First-principles data

Crystal & Symmetry & Case & Functional & Remark & Result & experiment \\
\hline
WCu & P4/mmm & under -3% of biaxial strain in the (001) plane & DFT-LDA & - & DOS within ~0.4 eV of E$_{F}$ 0.583 states/eV per atom & - \\
AlGaMgO$_{4}$(11$\bar{2}$0) & R3m, rhombohedral & 7.9 Å film & DFT (PBE) & - & calculated energy gap 2.4 eV & - \\
1T-PtSe$_{2}$ & - & nanosheet, 1 layer & optB88-vdW & - & E$_{vac}$ − E$_{CBM}$ 4.5 eV & - \\
HfSi$_{2}$O$_{6}$ & C2, monoclinic & - & DFT (PBEsol) & - & formation energy per atom -3.0 eV atom⁻¹ & - \\
B$_{2}$CS(11$\bar{2}$0) & R3m, rhombohedral & 8.7 Å film & DFT (PBEsol) & - & calculated E$_{g}$ (direct) 0.936 eV & - \\
PbSnO$_{2}$ & R3m, rhombohedral & - & DFT (PBE) & - & calculated energy gap 1.1 eV & - \\
Zr$_{3}$N$_{2}$(0001) & R$\bar{3}$c, rhombohedral & 10.5 Å film & DFT-LDA & doubtful: it includes the strain energy of another functional's geometry & specific surface energy 2.8 J/m^2 & - \\
Al$_{5}$NP$_{4}$(100) & Imm2, orthorhombic & 3.7 Å film & PBE+D3(BJ) & - & ionization energy 6.0 eV & - \\
CuInSTe & R3m & - & DFT (PBEsol) & - & bulk modulus B 57 GPa & - \\
scheelite LaNbO$_{4}$(001) & - & 8.8 Å film & DFT (PBE) & - & E$_{vac}$ − E$_{CBM}$ 3.0 eV & - \\
Hf2Sn2S3Se5 & Cm & sheet, 1 layer & PET-OMat-S+D3(BJ) (machine-learned potential) & - & cleavage energy E$_{cl}$ 0.4 J/m^2 & - \\
SrCa3Se4 & Pm-3m & - & DFT (PBEsol) & - & average electronic part of the relative permittivity 5.742; polarization-averaged long-wavelength refractive index 2.396; optical birefringence (extraordinary minus ordinary) 0.000 & - \\
AlB3P2As2 & R3m & (11-20) surface, 8.5 Å film & HSE06 hybrid DFT & - & calculated energy gap 1.1 eV & - \\
trigonal Te(0001) & - & 6.0 Å film & HSE06 hybrid DFT & - & calculated E$_{g}$ (direct) 1.422 eV & bulk Te (P3221): band gap = 0.33 eV \\
HfTiN(100) & Cmmm, orthorhombic & 3.5 Å film & DFT (PBE) & - & calculated energy gap 0.0 eV & - \\
HfTa3WC5 & Cm & neutral C vacancy (site 4 of 5), 30-atom cell, from the pure elements & rev-vdW-DF2 & doubtful: it includes the strain energy of another functional's geometry & formation energy -0.4 eV & - \\
K$_{2}$ClI & P4/mmm, tetragonal & - & DFT (PBEsol) & - & unit-cell parameter a 4.737 angstrom; lattice parameter c 6.699 angstrom; theoretical density 2.657 g/cm³; avg. NN distance r$_{NN}$ 3.349 angstrom; mean nearest-neighbour (NN) distance of potassium for a coordination number of 6 3.350 angstrom & - \\
Nb$_{2}$AsP(010) & Imm2, orthorhombic & 5.1 Å film & SevenNet-l3i5 (machine-learned potential) & - & specific surface energy 2.2 J/m^2 & - \\
FePtGeSi(100) & P2$_{1}$, monoclinic & 14.2 Å film & DFT (PBEsol) & doubtful & work function Φ 4.7 eV & - \\
CdHg2ZnS2Se2 & Pmm2 & - & DFT-LDA & - & calculated energy gap 0.0 eV & - \\
Ga$_{3}$P$_{2}$As(11$\bar{2}$0) & P3m1, trigonal & 7.8 Å film & PET-OMat-S+D3(BJ) (machine-learned potential) & - & specific surface energy 0.9 J/m^2 & - \\
bcc K(001) & - & 15.6 Å film & DFT (PBEsol) & doubtful: the k-mesh, or the interpolation on it, may be too coarse & DOS within ~0.2 eV of E$_{F}$ 0.927 states/eV per atom & - \\
In$_{2}$SeS & - & nanosheet, under -1.2% of biaxial strain in its plane & r2SCAN+rVV10 & doubtful & ionization energy 6.6 eV & - \\
CdZnTe$_{2}$(11$\bar{2}$0) & P3m1, trigonal & 9.0 Å film & HSE06 hybrid DFT & - & E$_{vac}$ − E$_{CBM}$ 3.4 eV & - \\